Relaxed structures from a DFT study of Ag on Ce's site in CeO2 (Fm-3m)

They can include metastable forms and reference structures, such as a clean host or a free molecule. Learned potentials proposed many of the starting structures, and made any amorphous part.

A periodic cell (AgCe19O40, charge -2, atomic moments summing to 0.9 μB), relaxed in r2SCAN with forces of up to 0.12 eV/Å left:
60
Lattice="-2.7188 5.4377 8.1565 8.1565 5.4377 2.7188 -8.1565 5.4377 -2.7188" pbc="T T T"
O -6.672 6.883 -1.274
Ce -2.698 2.688 -0.054
Ce -5.436 5.436 -0.026
Ce -2.716 8.163 -0.031
O -4.087 4.069 1.312
O 1.328 4.093 1.337
O -1.372 6.745 1.326
O -4.09 6.8 1.324
O 1.328 6.776 1.331
O -4.106 9.519 1.343
O -1.373 4.025 1.353
O 4.017 4.092 1.36
O -6.81 6.791 1.384
O 4.024 6.799 1.363
O -1.432 9.402 1.412
O 1.472 9.416 1.48
Ce 0.021 2.688 2.681
Ce -2.726 5.425 2.685
Ce 2.7 5.432 2.703
Ce -5.452 8.155 2.701
Ce -0.004 8.163 2.694
Ce -2.693 10.849 2.67
O 6.863 6.723 3.984
O -4.077 6.79 4.006
O -1.372 6.787 4.031
O -6.84 9.518 4.046
O -1.365 12.232 4.016
O -1.361 4.076 4.095
O 1.349 4.071 4.052
O 1.364 6.8 4.063
O 4.111 6.791 4.069
O -4.094 9.513 4.054
O -1.361 9.523 4.082
O 1.348 9.526 4.113
O -9.593 9.59 4.133
O -4.077 12.242 4.063
Ce -0.036 5.462 5.447
Ce -2.725 8.147 5.422
Ce 2.723 8.158 5.414
Ce -5.428 10.882 5.413
Ce -0.005 10.885 5.43
Ce -2.747 13.624 5.432
O -4.192 6.888 6.645
O -1.291 6.914 6.699
O 4.082 9.522 6.728
O 1.378 6.789 6.772
O -6.749 9.521 6.75
O -4.055 9.534 6.783
O 1.362 9.51 6.794
O -1.356 9.57 6.791
O -6.748 12.231 6.756
O -4.055 12.213 6.778
O 1.357 12.24 6.801
O -1.353 12.29 6.761
Ag -2.726 5.439 8.136
Ce -0.013 8.147 8.145
Ce -2.722 10.875 8.137
Ce 2.71 10.876 8.142
Ce -0.031 13.626 8.168
O 3.941 9.419 9.382

A periodic cell (AgCe19O40, charge +3, atomic moments summing to 1.8 μB), relaxed in r2SCAN with forces of up to 0.19 eV/Å left:
60
Lattice="-2.7188 5.4377 8.1565 8.1565 5.4377 2.7188 -8.1565 5.4377 -2.7188" pbc="T T T"
O -4.114 4.119 -1.351
O -4.102 6.789 -1.308
O -6.749 6.914 -1.249
Ce -2.86 2.882 -0.019
O -1.197 1.368 0.123
Ce -5.466 5.477 0.058
Ce -2.777 8.052 0.083
Ag 0.107 10.839 0.802
O 1.332 6.782 1.316
O -1.457 9.435 1.335
O -1.364 3.978 1.418
O -4.124 4.118 1.422
O 1.456 4.126 1.368
O -1.379 6.706 1.359
O -6.814 6.843 1.426
O -4.092 6.785 1.439
O 1.439 9.412 1.434
O -4.144 9.479 1.371
Ce 2.769 5.456 2.711
Ce -0.01 8.126 2.712
Ce -2.826 10.737 2.721
Ce 0.102 2.848 2.773
Ce -2.71 5.418 2.785
Ce -5.481 8.152 2.77
O -1.38 12.207 3.74
O -1.35 6.791 4.044
O -9.83 9.534 4.033
O -4.096 12.135 4.045
O -1.331 4.075 4.137
O 1.375 4.147 4.088
O 1.397 6.833 4.063
O 4.185 6.804 4.075
O -6.982 9.508 4.093
O -4.154 9.469 4.094
O -1.403 9.487 4.084
O 1.32 9.538 4.089
O -4.089 6.758 4.189
Ce -2.696 13.412 5.246
Ce 0.025 5.543 5.428
Ce 2.706 8.155 5.439
Ce -0.014 10.848 5.392
Ce -2.665 8.16 5.48
Ce -5.48 10.887 5.461
O -1.235 6.898 6.701
O -1.355 12.245 6.673
O 1.411 6.809 6.812
O 1.326 9.521 6.771
O -4.106 9.584 6.814
O -1.384 9.551 6.811
O 1.342 12.215 6.822
O -4.102 12.376 6.768
O -4.106 6.772 6.863
O 4.051 9.443 6.908
Ce -0.014 8.142 8.139
Ce -2.724 10.872 8.144
Ce 2.632 10.888 8.075
Ce -0.008 13.542 8.188
O 1.608 9.528 9.518
O 1.31 12.269 9.495
O 5.179 9.807 9.609

A periodic cell (AgCe19O40, charge +5, atomic moments summing to 1.7 μB), relaxed in r2SCAN with forces of up to 0.26 eV/Å left:
60
Lattice="-2.7188 5.4377 8.1565 8.1565 5.4377 2.7188 -8.1565 5.4377 -2.7188" pbc="T T T"
O -6.815 6.832 -1.361
O -4.157 4.135 -1.341
O -4.12 6.806 -1.292
Ce -2.91 2.952 -0.006
Ce -5.452 5.509 0.09
Ce -2.771 8.039 0.057
O -1.232 1.249 0.319
Ag 0.081 10.798 0.947
O 1.387 6.792 1.307
O -1.374 9.458 1.274
O -1.365 3.967 1.398
O -4.125 4.142 1.415
O 1.462 4.103 1.366
O -1.364 6.708 1.353
O -6.808 6.872 1.383
O -4.103 9.482 1.358
O 1.402 9.475 1.437
O -4.073 6.803 1.47
Ce 2.796 5.455 2.695
Ce 0.008 8.085 2.73
Ce -2.849 10.756 2.731
Ce 0.102 2.885 2.79
Ce -2.709 5.427 2.794
Ce -5.475 8.165 2.765
O -1.38 12.216 3.723
O -1.343 6.802 4.03
O 4.2 6.819 4.047
O -1.406 9.493 4.048
O -4.104 12.14 4.03
O -1.322 4.085 4.142
O 1.397 4.157 4.091
O 1.4 6.821 4.062
O -6.986 9.499 4.098
O -4.145 9.488 4.08
O 1.327 9.536 4.085
O -4.077 6.766 4.277
Ce -2.701 13.415 5.223
Ce 0.023 5.545 5.426
Ce 2.699 8.149 5.434
Ce -2.639 8.206 5.428
Ce -5.49 10.89 5.448
Ce -0.013 10.863 5.367
O -1.267 6.934 6.661
O -1.352 12.273 6.662
O 1.384 6.806 6.813
O -4.134 9.521 6.803
O 1.323 9.521 6.761
O -1.388 9.581 6.786
O 1.344 12.2 6.787
O -4.107 12.33 6.756
O -1.75 14.981 6.786
O 4.045 9.447 6.876
O -4.027 6.699 7.15
Ce 2.614 10.851 8.026
Ce -0.017 8.15 8.105
Ce -2.719 10.875 8.131
Ce 0.013 13.524 8.155
O 1.61 9.53 9.507
O 1.405 12.286 9.457
O 5.099 9.734 9.612

A periodic cell (AgCe19O40, charge +5, atomic moments summing to 3.6 μB), relaxed in r2SCAN with forces of up to 0.40 eV/Å left:
60
Lattice="-2.7188 5.4377 8.1565 8.1565 5.4377 2.7188 -8.1565 5.4377 -2.7188" pbc="T T T"
O -4.115 4.142 -1.339
O -4.122 6.793 -1.304
O -6.802 6.892 -1.253
Ce -2.894 2.959 0.001
Ce -5.472 5.492 0.077
Ce -2.797 8.024 0.071
O -1.217 1.291 0.164
Ag 0.111 10.797 0.879
O -1.378 6.703 1.344
O 1.366 6.758 1.296
O -1.443 9.436 1.329
O -1.369 3.968 1.418
O -4.129 4.137 1.431
O 1.452 4.119 1.355
O -6.818 6.869 1.418
O 1.468 9.388 1.438
O -4.135 9.464 1.352
O -4.093 6.79 1.464
Ce 2.791 5.452 2.687
Ce 0.016 8.104 2.702
Ce -2.841 10.713 2.701
Ce 0.116 2.884 2.79
Ce -2.707 5.437 2.797
Ce -5.484 8.163 2.775
O -1.389 12.203 3.709
O -1.331 6.802 4.029
O 4.224 6.812 4.042
O -4.115 12.118 3.999
O 1.391 4.167 4.09
O 1.419 6.836 4.052
O -6.994 9.514 4.101
O -4.144 9.471 4.086
O -1.405 9.488 4.065
O 1.313 9.549 4.083
O -9.896 9.595 4.09
O -1.329 4.071 4.187
O -4.078 6.752 4.249
Ce -2.711 13.347 5.152
Ce 0.059 5.569 5.408
Ce -2.635 8.204 5.426
Ce 2.689 8.16 5.422
Ce -0.017 10.865 5.368
Ce -5.495 10.885 5.45
O -1.356 12.336 6.644
O -1.272 6.901 6.692
O -4.103 12.389 6.73
O 1.392 6.822 6.808
O -4.116 9.549 6.811
O 1.319 9.523 6.758
O -1.383 9.587 6.789
O 1.336 12.2 6.805
O 4.055 9.432 6.922
O -4.069 6.703 7.004
O -2.983 15.191 7.08
Ce 2.592 10.855 8.022
Ce -0.024 8.148 8.134
Ce -2.727 10.883 8.132
Ce 0.032 13.524 8.2
O 1.601 9.524 9.504
O 1.389 12.282 9.476

A periodic cell (AgCe19O40, charge -2, atomic moments summing to 0.9 μB), relaxed in r2SCAN with forces of up to 0.26 eV/Å left:
60
Lattice="-2.7188 5.4377 8.1565 8.1565 5.4377 2.7188 -8.1565 5.4377 -2.7188" pbc="T T T"
O -6.718 6.882 -1.266
Ce -2.741 2.748 -0.009
Ce -5.487 5.438 -0.035
Ce -0.011 5.438 -0.001
Ce -2.741 8.128 -0.009
O -4.096 4.069 1.34
O -1.382 4.089 1.334
O -4.096 6.807 1.34
O -1.382 6.787 1.334
O 1.335 4.101 1.365
O 4.056 4.076 1.376
O -6.812 6.791 1.401
O 1.335 6.774 1.365
O 4.056 6.8 1.376
O -4.09 9.521 1.363
O -1.392 9.451 1.431
O 1.439 9.431 1.453
Ce 0.022 2.715 2.71
Ce -2.725 5.438 2.698
Ce 2.712 5.438 2.718
Ag 7.51 5.438 2.718
Ce -5.445 8.161 2.721
Ce 0.022 8.161 2.71
Ce -2.729 10.876 2.747
O -1.383 4.086 4.035
O -1.382 6.791 4.035
O -9.428 9.435 3.985
O 1.357 4.072 4.084
O -4.096 6.788 4.051
O 1.357 6.803 4.083
O 4.067 6.793 4.082
O 6.764 6.863 4.149
O -6.761 9.525 4.086
O -4.059 9.514 4.07
O -1.352 9.524 4.105
O 1.344 9.523 4.121
O -4.059 12.238 4.07
O -1.352 12.228 4.106
Ce -2.685 8.142 5.448
Ce 2.712 8.153 5.439
Ce -5.42 10.875 5.435
Ce -2.685 13.61 5.448
Ce -0.037 5.438 5.465
Ce -0.007 10.876 5.46
O -4.115 6.859 6.723
O -1.272 6.879 6.703
O 1.396 6.789 6.805
O -6.769 9.528 6.783
O -4.075 9.523 6.793
O -1.37 9.534 6.816
O 1.354 9.513 6.814
O 4.06 9.526 6.769
O -6.769 12.223 6.782
O -4.075 12.228 6.793
O -1.371 12.218 6.816
O 1.354 12.238 6.814
Ce 2.684 10.876 8.137
Ce -0.044 8.119 8.163
Ce -0.043 13.632 8.163
O 4.042 9.455 9.441

A periodic cell (AgCe19O40, charge +2, atomic moments summing to 0.9 μB), relaxed in r2SCAN with forces of up to 0.20 eV/Å left:
60
Lattice="-2.7188 5.4377 8.1565 8.1565 5.4377 2.7188 -8.1565 5.4377 -2.7188" pbc="T T T"
O -4.122 4.132 -1.356
O -4.112 6.806 -1.303
O -6.774 6.905 -1.254
Ce -2.871 2.886 -0.035
O -1.224 1.333 0.104
Ce -5.467 5.484 0.06
Ce -2.762 8.065 0.094
Ag 0.147 10.818 0.654
O 1.318 6.786 1.328
O 4.015 6.835 1.345
O -1.37 3.962 1.388
O -4.126 4.119 1.411
O 1.458 4.129 1.372
O -1.381 6.698 1.359
O -6.812 6.845 1.422
O -4.086 6.803 1.439
O -1.493 9.419 1.408
O -4.164 9.493 1.367
O 1.428 9.425 1.454
Ce 2.754 5.467 2.721
Ce -0.02 8.129 2.725
Ce -2.817 10.741 2.733
Ce 0.1 2.844 2.761
Ce -2.725 5.419 2.775
Ce -5.489 8.165 2.773
O -1.36 12.211 3.75
O -1.372 6.801 4.049
O -9.619 9.485 4.03
O -4.089 12.151 4.048
O -1.353 4.091 4.077
O 1.348 4.138 4.09
O 1.393 6.83 4.077
O 4.186 6.813 4.08
O -6.919 9.513 4.094
O -4.125 9.479 4.089
O -1.391 9.5 4.119
O 1.325 9.539 4.101
O -4.104 6.768 4.181
Ce -2.672 13.458 5.277
Ce -0.018 5.516 5.444
Ce -0.015 10.853 5.404
Ce -2.669 8.164 5.484
Ce 2.706 8.153 5.45
Ce -5.474 10.904 5.452
O -1.251 6.905 6.716
O -1.374 12.208 6.686
O -4.131 6.787 6.833
O 1.399 6.812 6.821
O -1.389 9.543 6.83
O 1.322 9.528 6.787
O -4.115 9.584 6.807
O 1.332 12.218 6.821
O -4.119 12.364 6.77
O 4.031 9.455 6.893
O -2.9 15.087 6.887
Ce -0.006 8.149 8.146
Ce -2.732 10.877 8.14
Ce 2.634 10.897 8.081
Ce -0.043 13.562 8.172
O 1.623 9.539 9.53

A periodic cell (AgCe38O78, charge -3), relaxed in r2SCAN:
117
Lattice="-8.1565 5.4377 8.1565 -8.1565 -8.1565 5.4377 8.1565 5.4377 8.1565" pbc="T T T"
Ag 0.002 0.001 0.001
O -1.459 -1.461 1.453
Ce -2.696 0 2.695
O -4.078 -4.079 4.073
O -4.08 -1.365 4.081
O -1.353 -1.357 4.11
O -1.354 1.348 4.123
O 1.354 1.347 4.122
O -4.078 1.365 4.077
Ce -5.46 -5.461 5.438
Ce -2.72 -2.717 5.427
Ce -5.436 0.01 5.439
Ce 0 -0.003 5.443
Ce -2.72 2.715 5.439
Ce 2.72 2.716 5.439
O -6.699 3.985 6.696
O -4.077 -4.075 6.803
O -6.803 -4.047 6.794
O -6.79 -1.359 6.797
O -4.078 -1.36 6.797
O -1.367 -1.359 6.797
O -6.802 1.327 6.799
O -4.077 1.357 6.791
O -1.361 1.36 6.824
O 1.361 1.361 6.824
O -4.039 4.083 6.804
O -1.345 4.072 6.797
O 1.345 4.072 6.797
O 4.038 4.083 6.805
O -6.699 -6.704 6.898
Ce -8.157 -5.468 8.134
Ce -5.437 -2.729 8.155
Ce -8.156 -0.005 8.153
Ce -2.72 -0.001 8.167
Ce -5.46 2.742 8.156
Ce 0 2.714 8.17
Ce -2.713 5.438 8.156
Ce 2.713 5.438 8.156
O -9.522 -4.089 9.518
O -6.791 -4.089 9.519
O -4.078 -4.083 9.516
O -9.518 -1.386 9.517
O -6.795 -1.387 9.516
O -4.08 -1.353 9.514
O -1.353 -1.361 9.483
O -9.51 1.314 9.503
O -6.804 1.314 9.504
O -4.078 1.361 9.521
O -1.366 1.363 9.527
O 1.366 1.363 9.526
O -4.039 4.086 9.511
O -1.345 4.079 9.521
O 1.345 4.079 9.522
O 4.04 4.086 9.51
O -6.698 3.976 9.609
Ce -8.157 2.741 10.845
Ce -8.156 -2.733 10.869
Ce -2.696 -2.718 10.899
Ce -10.877 -0.002 10.872
Ce -5.437 -0.002 10.872
Ce 0 -0.022 10.905
Ce -2.719 2.721 10.878
Ce 2.72 2.721 10.878
Ce -5.46 5.437 10.852
Ce 0 5.452 10.881
O -1.458 -1.257 12.141
O -12.196 -1.367 12.24
O -9.502 -1.36 12.228
O -6.812 -1.36 12.229
O -4.118 -1.367 12.239
O -9.523 1.357 12.224
O -6.79 1.357 12.223
O -4.078 1.359 12.229
O -1.352 1.405 12.246
O 1.354 1.405 12.247
O -4.077 4.072 12.237
O -1.361 4.106 12.234
O 1.362 4.106 12.233
O -4.078 6.802 12.234
O -1.365 6.808 12.232
O 1.366 6.808 12.232
O -6.803 4.08 12.266
Ce -8.156 0.006 13.58
Ce -2.696 -0.023 13.594
Ce -5.436 2.72 13.583
Ce 0 2.724 13.597
Ce -2.719 5.448 13.595
Ce 0.001 8.187 13.616
O -12.195 -1.364 14.945
O -4.117 -1.364 14.946
O -9.517 1.358 14.926
O -6.795 1.359 14.926
O -4.079 6.795 14.947
O -1.458 9.423 14.852
O -9.502 -1.353 14.953
O -6.811 -1.353 14.953
O -4.079 1.363 14.959
O -1.354 1.392 14.951
O -6.789 4.078 14.953
O -4.078 4.079 14.953
O -1.366 4.079 14.953
O -1.353 6.766 14.956
O -1.458 -1.266 15.054
Ce -10.876 0.004 16.311
Ce -5.436 0.004 16.311
Ce -8.157 2.722 16.307
Ce -2.72 2.709 16.311
Ce -5.436 5.436 16.323
Ce -2.696 8.18 16.312
O -9.51 1.372 17.628
O -6.802 1.372 17.627
O -6.804 4.076 17.64
O -4.078 1.355 17.674
O -4.077 4.084 17.669
O -4.078 6.798 17.677
Ce -5.46 2.72 19.055
O -6.698 4.181 20.296

A periodic cell (AgCe38O78, charge -1), relaxed in r2SCAN:
117
Lattice="-8.1565 5.4377 8.1565 -8.1565 -8.1565 5.4377 8.1565 5.4377 8.1565" pbc="T T T"
O -1.346 -1.381 1.382
Ce -2.748 0.002 2.784
O -4.072 -4.074 4.068
O -4.084 -1.357 4.09
O -1.378 -1.36 4.075
O -4.078 1.353 4.082
O -1.373 1.359 4.076
O 1.348 1.353 4.133
Ce -5.458 -5.478 5.439
Ce -2.716 -2.734 5.438
Ce -0.004 0.001 5.443
Ce -2.712 2.733 5.444
Ce 2.72 2.708 5.439
Ce -5.441 0.005 5.458
O -6.671 3.96 6.671
O -4.077 -4.082 6.8
O -6.815 -4.036 6.792
O -6.797 -1.359 6.797
O -4.078 -1.36 6.797
O -1.364 -1.359 6.798
O -6.815 1.317 6.801
O -4.078 1.363 6.795
O -1.358 1.363 6.799
O 1.361 1.357 6.822
O -4.018 4.091 6.802
O -1.32 4.074 6.796
O 1.385 4.078 6.799
O 4.097 4.068 6.796
O -6.672 -6.678 6.923
Ce -5.441 -2.724 8.136
Ce -8.096 -5.447 8.15
Ce -8.16 -0.005 8.157
Ce -2.716 0.015 8.156
Ce 0.015 2.717 8.163
Ce -5.458 2.759 8.155
Ce -2.693 5.438 8.157
Ce 2.741 5.438 8.157
Ag 7.136 5.438 8.156
O -9.501 -4.071 9.521
O -6.777 -4.093 9.514
O -4.078 -4.073 9.511
O -9.515 -1.362 9.52
O -6.795 -1.384 9.513
O -4.085 -1.361 9.505
O -1.379 -1.359 9.518
O -6.809 1.304 9.509
O -9.529 1.362 9.514
O -4.072 1.355 9.526
O -1.345 1.365 9.509
O 1.379 1.357 9.53
O -4.02 4.084 9.503
O -1.32 4.077 9.52
O 1.385 4.08 9.517
O 4.098 4.076 9.526
O -6.673 3.952 9.633
Ce -2.749 -2.721 10.81
Ce -5.459 5.436 10.835
Ce -8.141 -2.725 10.874
Ce -10.869 -0.007 10.889
Ce -5.436 -0.002 10.864
Ce 0.06 -0.006 10.885
Ce -8.097 2.724 10.865
Ce -2.712 2.726 10.861
Ce 2.72 2.721 10.886
Ce 0.015 5.444 10.876
O -12.176 -1.365 12.248
O -9.476 -1.358 12.23
O -6.771 -1.362 12.234
O -4.059 -1.357 12.225
O -1.345 -1.337 12.213
O -9.502 1.354 12.242
O -6.777 1.361 12.22
O -4.078 1.364 12.241
O -1.372 1.357 12.235
O 1.348 1.415 12.242
O -4.077 4.076 12.23
O -1.358 4.081 12.231
O 1.362 4.103 12.237
O -4.072 6.808 12.239
O -1.344 6.79 12.229
O 1.379 6.812 12.237
O -6.816 4.082 12.277
Ce -8.142 0.001 13.588
Ce -2.749 0.065 13.592
Ce -5.442 2.739 13.589
Ce -0.003 2.725 13.593
Ce -2.716 5.437 13.578
Ce 0.061 8.167 13.6
O -12.175 -1.372 14.948
O -6.796 1.362 14.93
O -1.345 9.494 14.932
O -9.477 -1.355 14.955
O -6.771 -1.359 14.951
O -4.059 -1.349 14.956
O -1.345 -1.336 14.974
O -9.514 1.356 14.951
O -4.084 1.371 14.95
O -1.379 1.358 14.955
O -6.797 4.078 14.953
O -4.078 4.078 14.953
O -1.363 4.079 14.953
O -4.084 6.785 14.955
O -1.379 6.8 14.952
Ce -10.869 -0.014 16.307
Ce -5.436 0.011 16.311
Ce -8.16 2.719 16.308
Ce -2.716 2.72 16.328
Ce -5.441 5.417 16.317
Ce -2.749 8.091 16.315
O -6.808 1.366 17.616
O -6.816 4.074 17.63
O -4.072 1.349 17.668
O -9.53 1.361 17.676
O -4.077 4.081 17.675
O -4.079 6.792 17.667
Ce -5.457 2.72 19.071
O -6.671 4.204 20.272

A periodic cell (AgCe38O78, charge +1), relaxed in r2SCAN with forces of up to 0.10 eV/Å left:
117
Lattice="-8.1565 5.4377 8.1565 -8.1565 -8.1565 5.4377 8.1565 5.4377 8.1565" pbc="T T T"
O -1.305 -1.315 1.318
Ce -2.715 0.052 2.714
O 1.366 1.349 3.799
O -1.334 -1.342 4.029
O -4.015 -4.025 4.073
O -4.064 -1.335 4.074
O -4.058 1.372 4.07
O -1.341 1.376 4.149
Ce -5.281 -5.291 5.429
Ce -2.659 -2.669 5.428
Ce -5.417 -0.013 5.433
Ce 0.012 0.005 5.426
Ce 2.733 2.72 5.407
Ce -2.706 2.717 5.456
O -7.027 -7.059 6.051
O 1.373 1.358 6.686
O -6.676 3.949 6.692
O -6.747 -4.192 6.8
O -4.021 -4.027 6.785
O -6.783 -1.424 6.795
O -4.063 -1.338 6.796
O -1.336 -1.343 6.752
O -6.795 1.289 6.799
O -4.072 1.372 6.791
O -1.347 1.365 6.827
O -4.02 4.102 6.817
O -1.332 4.09 6.796
O 1.382 4.074 6.789
O 4.098 4.062 6.768
Ce -2.722 0.013 8.143
Ce 0.013 2.732 8.136
Ce -8.249 -5.386 8.166
Ce -5.438 -2.717 8.167
Ce -8.149 -0.004 8.157
Ce -5.44 2.715 8.17
O -1.357 -1.345 9.45
O -9.53 -4.066 9.505
O -6.819 -4.08 9.527
O -4.091 -4.08 9.495
O -6.787 -1.38 9.514
O -4.077 -1.35 9.512
O -9.508 -1.344 9.519
O -6.812 1.31 9.508
O -9.531 1.384 9.524
O -4.08 1.374 9.52
O -1.366 1.366 9.534
O 1.343 1.363 9.455
O -3.999 4.106 9.518
O -1.321 4.087 9.506
O 1.385 4.078 9.511
O 4.11 4.06 9.509
O -6.635 3.943 9.686
Ce -8.147 -2.711 10.881
Ce -2.735 -2.668 10.864
Ce -10.853 0.006 10.863
Ce -5.436 0.004 10.879
Ce -0.077 0.043 10.869
Ce -8.098 2.714 10.882
Ce -2.701 2.727 10.879
Ce 2.731 2.735 10.853
Ce -5.376 5.341 10.897
Ce 0.004 5.433 10.871
O -1.471 -1.241 12.111
O -9.543 -1.35 12.236
O -6.822 -1.355 12.235
O -4.122 -1.373 12.232
O -12.293 -1.309 12.223
O 1.421 1.292 12.199
O -9.477 1.367 12.248
O -6.765 1.364 12.233
O -4.053 1.354 12.245
O -1.322 1.412 12.24
O 1.372 4.048 12.226
O -4.062 4.065 12.234
O -1.343 4.097 12.238
O -1.334 6.805 12.229
O 1.385 6.778 12.233
O -4.052 6.782 12.26
O -6.77 4.081 12.354
O -15.088 -1.507 12.777
Ce -10.863 -2.703 13.598
Ce -5.437 -2.724 13.581
Ce -8.155 0.011 13.6
Ce -2.711 -0.005 13.594
Ce -5.42 2.703 13.628
Ce 0.02 2.723 13.588
Ce -2.696 5.45 13.609
Ce 0.057 8.13 13.586
O -4.129 -1.375 14.937
O -6.785 1.36 14.939
O -1.333 1.439 14.945
O -1.344 4.111 14.949
O -9.559 -1.351 14.958
O -6.828 -1.36 14.951
O -12.331 -1.31 14.972
O -9.488 1.372 14.986
O -4.064 1.357 14.974
O -4.071 4.084 14.954
O -4.082 6.792 14.975
O -1.36 6.827 14.952
O -1.349 9.529 14.968
O -1.484 -1.203 15.093
O -6.787 4.079 15.091
Ag -0.26 10.607 16.22
Ce -10.856 0.009 16.336
Ce -5.435 -0.012 16.299
Ce -8.154 2.712 16.343
Ce -2.72 2.744 16.309
Ce -5.431 5.434 16.337
Ce -2.74 8.138 16.312
O -6.788 1.35 17.625
O -9.519 1.362 17.714
O -4.081 1.356 17.697
O -4.069 4.062 17.659
O -4.092 6.78 17.681
O -6.799 4.069 17.946
Ce -5.389 2.63 19.038

A periodic cell (AgCe38O78, charge +3, atomic moments summing to 1.8 μB), relaxed in r2SCAN with forces of up to 0.11 eV/Å left:
117
Lattice="-8.1565 5.4377 8.1565 -8.1565 -8.1565 5.4377 8.1565 5.4377 8.1565" pbc="T T T"
Ag 0.115 -0.039 0.845
O -1.457 -1.411 1.354
Ce -2.805 -0.097 2.762
O -1.361 1.359 3.77
O -4.089 -4.099 4.071
O -4.09 -1.384 4.075
O -1.383 -1.376 4.092
O -4.086 1.334 4.091
O 1.379 1.387 4.125
Ce -5.436 -5.458 5.399
Ce -5.432 -0.025 5.438
Ce 0.002 -0.006 5.4
Ce -2.733 2.721 5.39
Ce 2.744 2.71 5.443
Ce -2.72 -2.75 5.455
O -1.354 1.355 6.655
O -4.079 -4.098 6.788
O -6.804 -4.025 6.787
O -4.072 -1.369 6.777
O -1.353 -1.373 6.827
O -6.803 -1.334 6.781
O -4.046 1.346 6.804
O -6.766 1.38 6.757
O 1.355 1.358 6.798
O -4.232 4.049 6.758
O -1.39 4.061 6.777
O 1.445 4.08 6.784
O 4.324 4.087 6.797
O -6.712 -6.695 6.888
Ce -5.443 -2.706 8.117
Ce -8.151 -0.001 8.144
Ce -2.686 0 8.124
Ce 0.008 2.708 8.12
Ce -2.709 5.422 8.137
Ce -8.065 -5.33 8.204
Ce -5.362 2.643 8.2
O -1.333 1.352 9.439
O -9.481 -4.071 9.532
O -6.78 -4.066 9.512
O -4.096 -4.058 9.495
O -9.513 -1.366 9.5
O -6.809 -1.362 9.497
O -4.086 -1.358 9.479
O -9.51 1.329 9.527
O -6.8 1.323 9.496
O -4.069 1.342 9.498
O 1.372 1.343 9.514
O -4.026 4.054 9.498
O -1.336 4.059 9.488
O 1.352 4.063 9.482
O 4.019 4.052 9.523
O -1.371 -1.374 9.585
O -6.678 3.961 9.589
Ce -2.816 -2.681 10.761
Ce -5.484 -0.001 10.85
Ce -2.693 2.726 10.838
Ce 0.013 5.383 10.816
Ce -8.153 -2.703 10.88
Ce -10.857 -0.02 10.892
Ce 0.069 0.004 10.866
Ce -8.163 2.68 10.903
Ce 2.688 2.694 10.882
Ce -5.385 5.446 10.897
O -12.166 -1.385 12.222
O -9.489 -1.369 12.222
O -6.797 -1.363 12.226
O -4.121 -1.329 12.187
O -6.828 1.363 12.228
O -4.139 1.418 12.191
O -1.391 1.352 12.191
O 1.331 1.38 12.239
O -6.816 4.098 12.235
O -4.077 4.112 12.226
O -1.364 4.051 12.217
O 1.352 4.057 12.221
O -1.354 6.73 12.175
O 1.376 6.743 12.167
O -4.061 6.816 12.245
O -1.361 -1.418 12.273
O -9.523 1.349 12.257
Ce 0.025 7.985 13.424
Ce -2.868 0.16 13.519
Ce -5.411 -2.711 13.584
Ce -8.149 -0.017 13.599
Ce -0.014 2.716 13.571
Ce -5.484 2.759 13.588
Ce -2.725 5.426 13.585
O -1.157 -1.331 13.692
O -12.196 -1.389 14.947
O -9.484 -1.378 14.923
O -6.718 -1.37 14.919
O -4.129 1.401 14.924
O -6.812 4.08 14.923
O -4.08 4.09 14.939
O -1.363 4.095 14.94
O -1.369 6.917 14.928
O 1.076 9.532 14.921
O -3.941 -1.346 14.953
O -9.522 1.345 15.003
O -1.397 1.291 14.968
O -6.816 1.355 14.965
O -4.094 6.792 14.967
O -0.232 9.794 15.068
Ce -10.881 -0.02 16.285
Ce -5.414 0.003 16.291
Ce -8.156 2.704 16.319
Ce -2.706 2.723 16.305
Ce -5.449 5.43 16.28
Ce -2.773 8.065 16.395
O -4.041 1.36 17.637
O -6.803 4.059 17.599
O -6.772 1.319 17.682
O -4.078 4.08 17.659
O -4.071 6.783 17.675
O -9.546 1.314 17.786
Ce -5.398 2.809 18.978
O -6.646 4.175 20.237
